Computed values

HSE06 predicts that YVO3 [Pnma, No. 62] has a density of 5.58 g/cm³. r2SCAN+U predicts that GaMoO3 [C2/m, No. 12] has a formation energy of -2.06 eV/atom. In experiments on NaLiTe (Pnma), the volume is 25.07 Å³/atom (diffraction). r2SCAN+rVV10 gives NaLiTe [Pnma] a volume of 24.1 Å³/atom. Measurements on GeS2 (amorphous) find a shear modulus of 6.06 GPa (glass, listed for glass transition range) and a Young's modulus of 20 GPa. r2SCAN predicts that GeS2 [I-42d] has a shear modulus of 16 GPa and a Young's modulus of 40 GPa. r2SCAN+rVV10 gives Nd3SbTe3 [P213, No. 198] a formation energy of -1.64 eV/atom. HSE06 gives Ca2Si3O8 [P-1] a net magnetic moment of 0.00 μB/atom. r2SCAN gives CoOsAl2 [Fm-3m, No. 225] a bulk modulus of 195 GPa. HSE06 gives Cs6Cu12ScTi2Mo2ReTe8Se12S4 [Pm, No. 6] a theoretical band gap of 0.53 eV. r2SCAN predicts that a (331)-oriented Mo2Be3Si surface [P4332, No. 212] has a surface energy of 2.72 J/m2. r2SCAN predicts that MgBeC [P63/mmc, No. 194] has a formation energy of 0.03 eV/atom. r2SCAN gives Pd5Au2Hg2Sb [Cmmm, No. 65] a bulk modulus of 132 GPa. In experiments on PoO2 (Fm-3m), the formation enthalpy is -60 kcal/mol (298 K). r2SCAN gives PoO2 [Pbca, No. 61] a formation energy of -1.06 eV/atom.